How well do first-principles methods describe TbAg2Si2 (I4/mmm)?

Lattice constant a
- calculated, PBEsol: 4.102 Å
- lab: 4.13 Å (diffraction)

Lattice constant c
- calculated, PBEsol: 10.65 Å
- lab: 10.722 Å (diffraction)

Volume
- calculated, PBEsol: 17.92 Å³/atom
- calculated, r²SCAN: 18.36 Å³/atom
- calculated, SevenNet-0 (machine-learned potential): 18.77 Å³/atom
- calculated, mBEEF: 18.35 Å³/atom
- lab: 18.29 Å³/atom (diffraction)